MACE-MPA-0 (machine-learned potential) run on In5AlP6 in P-4m2, #115 finished: lowest zone-centre optic mode frequency (negative when imaginary) = 50.40 cm⁻¹
r²SCAN+SOC run on SnAl in P63/mmc, #194 (remark: doubtful) finished: DOS at the Fermi level = 0.385 states/eV per atom, average v_F = 7.494 10⁵ m/s
DFT-PBE run on C11b tungsten silicide, -2.25% uniaxial strain along [100], other dimensions held (remark: doubtful: differences from other cells or methods may come from unequal k-meshes, smearings or other settings; without LO-TO splitting) finished: maximum zone-center phonon frequency (no LO-TO splitting) = 437 cm⁻¹; vs expt.: WSi2 (I4/mmm): highest zone-centre phonon 450 cm⁻¹ (film, Raman scattering)
DFT (r2SCAN) run on TiYSc2O6 in R32, #155 finished: largest local spin magnetic moment μ_spin = 0.870 Bohr magnetons
PET-OMat-S (machine-learned potential) run on MgGeN2 (magnesium germanium nitride) in R3m, #160 finished: E_f = -0.43 eV atom⁻¹
PBE+D3(BJ) run on RbLaS2 in R-3m, #166, +1.6% uniaxial strain along [0001] finished: hole conductivity effective mass (directional harmonic mean) = 0.713 m0, E_strain = 1.253 meV/atom, uniaxial stress (tension positive) = 0.838 GPa
DFT-PBEsol run on InScO3 in R3c, #161, on the lattice of InAlO3 finished: theoretical band gap E_g = 3.71 eV
DFT-PBEsol run on Cd5Ga3 in Pmmm, #47, +3% biaxial strain in the (010) plane, other dimensions held (remark: doubtful) finished: DOS within ~0.2 eV of E_F = 0.352 states/eV per atom, E_strain = 11.99 meV/atom
DFT-PBE run on Ti2SiGe in Pmmm, +1% biaxial strain in the (001) plane finished: volume per atom = 15.5 Å³ per atom
PET-OMat-S+D3(BJ) (machine-learned potential) run on ordered Ba0.5Sr0.5TiO3 in R3m, #160, -1% biaxial strain in the (0001) plane finished: E_strain = 2.621 meV/atom, mean biaxial stress (tension positive) = -3.434 GPa
MS2 run on Cu2PBr in R3m, #160 finished: DOS within ~0.2 eV of E_F = 0.464 states/eV per atom, average v_F = 4.478 10⁵ m/s
vdW-DF-cx run on TaVSe5 in I4mm, #107, at 1.5 GPa finished: DOS within ~0.2 eV of E_F = 0.628 states/eV per atom, spin polarization P close to the Fermi level = 3.85 %, largest local spin magnetic moment μ_spin = 0.124 Bohr magnetons